Computed values

## MgCu$_{2}$GeSe$_{3}$Te [No. 8], at the lattice parameters of MgCu$_{2}$SiSe$_{3}$Te
SevenNet-l3i5 (machine-learned potential) results
remark: without LO-TO splitting
highest optical phonon frequency at Γ: 285 cm⁻¹

## NbCu$_{2}$ [No. 71]
PBEsol results
remark: without LO-TO splitting
highest optical phonon frequency at Γ: 232 cm⁻¹

## Zr2Ni2Sn [Cmmm]
HSE06 results
remark: without LO-TO splitting
highest optical phonon frequency at Γ: 251 cm⁻¹

## ZnS [No. 160], under biaxial strain of +4.5% in the (0001) plane, other dimensions fixed
PET-OMAD-S (machine-learned potential) results
remark: without LO-TO splitting
highest optical phonon frequency at Γ: 311 cm⁻¹
experiment: unstrained ZnS (F-43m): highest zone-centre phonon = 277 cm⁻¹ (Raman scattering at room temperature)

## TaZrC [P3m1]
r2SCAN results
remark: without LO-TO splitting
highest optical phonon frequency at Γ: 588 cm⁻¹

## CdIn$_{2}$O$_{4}$ [No. 111]
SevenNet-l3i5 (machine-learned potential) results
remark: without LO-TO splitting
highest optical phonon frequency at Γ: 579 cm⁻¹

## Nb10SnPb [C2/m]
r2SCAN results
remark: without LO-TO splitting
highest optical phonon frequency at Γ: 241 cm⁻¹

## V$_{3}$Se [No. 223], at the lattice parameters of Nb$_{3}$Se
HSE06 results
remark: without LO-TO splitting
highest optical phonon frequency at Γ: 134 cm⁻¹